First-principles data

Ag2 Li1 P1 S4 (space group I-42m, no. 121); r²SCAN; V/N 21.3 Å^3/atom
Ag2 K3 (space group C2/c, no. 15); r²SCAN; V/N 38.0 Å^3/atom
Cr8 F48 Hf7 Mn1 (space group P-1, no. 2); r2SCAN+U; V/N 15.2 Å^3/atom
Mg18Hg17InS36 (space group C2); r2SCANh; V/N 24.2 Å^3/atom
beta-Ga₂O₃ (space group C2/m, no. 12); r²SCAN; V/N 10.5 Å^3/atom [observed: volume 10.44 Å³/atom (273 K, diffraction)]
Zr2HgIn3 (space group Cmmm); r²SCAN; V/N 21.9 Å^3/atom
GdAuAl2 (space group Cmcm); r²SCAN; V/N 19.6 Å^3/atom
LaNiSb (space group P63/mmc); r²SCAN; V/N 23.8 Å^3/atom
Li3BN2 (space group P42/mnm); r²SCAN; V/N 9.3 Å^3/atom [observed: volume 9.45 Å³/atom (diffraction)]
In1 P1 S1 Zn1 (space group R3m, no. 160); HSE06; V/N 23.1 Å^3/atom
As2 Mg2 Zn1 (space group Ibca, no. 73); r2SCAN+rVV10; V/N 22.1 Å^3/atom
Hg1 Mg26 Se27 (space group Fm-3m, no. 225); r2SCANh; V/N 20.6 Å^3/atom
Cu2 S2 Si1 Te2 Zn1 (space group C2, no. 5); r2SCAN+rVV10; V/N 21.6 Å^3/atom
Au3 Ga1 Y1 (space group Pnma, no. 62); r²SCAN; V/N 19.5 Å^3/atom
As2 Cu1 Er1 (space group P4/nmm, no. 129); r²SCAN; V/N 18.2 Å^3/atom [observed: volume 18.30 Å³/atom (293 K, diffraction)]
Ir1 P1 S1 (space group P2₁3, no. 198); r2SCAN+rVV10; V/N 15.1 Å^3/atom
Mg16TaNb31O96 (space group P1); r²SCAN; V/N 11.3 Å^3/atom
Sb1 Sc4 Te3 (space group I4/mmm, no. 139); r2SCAN+rVV10; V/N 25.2 Å^3/atom
zinc-blende AlP; r2SCAN+rVV10; V/N 20.5 Å^3/atom
TiTa3Si2 (space group Fmm2); r²SCAN; V/N 15.9 Å^3/atom
1T-ZrTe₂ (space group P-3m1, no. 164); r2SCAN+D4; V/N 31.5 Å^3/atom
trigonal Ti₂C (space group R-3m, no. 166); r²SCAN; V/N 13.2 Å^3/atom
Se3 Tl2 (space group P6₁, no. 169); r²SCAN; V/N 31.5 Å^3/atom
ordered Mg₀.₅Zn₀.₅ (space group Pmma, no. 51); r²SCAN; V/N 17.3 Å^3/atom